Computed values

At the DFT-PBEsol level, Ga₂BSbAs₂ (space group #156) shows a transverse speed of sound in a polycrystal of 3.066 km/s and an elastic Debye temperature of 366.1 K.
According to DFT-PBEsol, TaYO₄ (space group #115) has a formation energy of -3.17 eV/atom. In the lab, TaYO4 (M' monoclinic, P2/c) shows a formation enthalpy of -3.571 eV/atom (powder, 298 K, oxide melt solution calorimetry with literature oxide enthalpies).